Computed values

According to DFT (PBEsol), Ba2HfZrO6 (#225) has a volume per atom of 14.5 Å3/atom.

At the DFT (r2SCAN) level, HfSn3S8 (R-3m) shows a volume per atom of 23.7 Å3/atom.

At the DFT (PBE) level, La2NiLiSb4 (#115) (+2% biaxial strain parallel to (100)) shows a volume per atom of 25.8 Å3/atom.

At the PET-MAD-S 1.6 (machine-learned potential) level, LiInS2 (#156) shows a volume per atom of 22.9 Å3/atom. Experimentally, LiInS2 (Pna21) has a volume of 22.43 Å³/atom (diffraction).

According to PET-OMAD-S (machine-learned potential), SnGeTeSe (#1) has a volume per atom of 27.2 Å3/atom.

At the DFT (PBE) level, InGaAlAs3 (#156) shows a volume per atom of 25.6 Å3/atom.

According to DFT (PBEsol), GeSi2C2Sn (#8) (+1.5% biaxial strain parallel to (100)) has a volume per atom of 15.5 Å3/atom.

According to vdW-DF, VMoZn6 (#123) (+0.8% biaxial strain parallel to (100)) has a volume per atom of 14.8 Å3/atom.